{"formula": "orthorhombic SrRuO₃", "sg": "Imma", "xc": "MGGAC", "net spin moment [μB per atom]": 0.40, "observed": "SrRuO3 (orthorhombic): saturation moment per atom 0.28 μB (low temperature)"}
{"formula": "NaMoF6", "sg": "Fm-3m", "xc": "r²SCAN+rVV10", "net spin moment [μB per atom]": 0.12}
{"formula": "Mn2Ga5", "sg": "P4/mbm", "xc": "HISS", "net spin moment [μB per atom]": 1.04, "observed": "saturation moment per atom 0.3871 μB (magnetisation measurement)"}
{"formula": "MnCo4Ni8", "sg": "C2/m", "xc": "GGA-PBEsol", "net spin moment [μB per atom]": 1.11}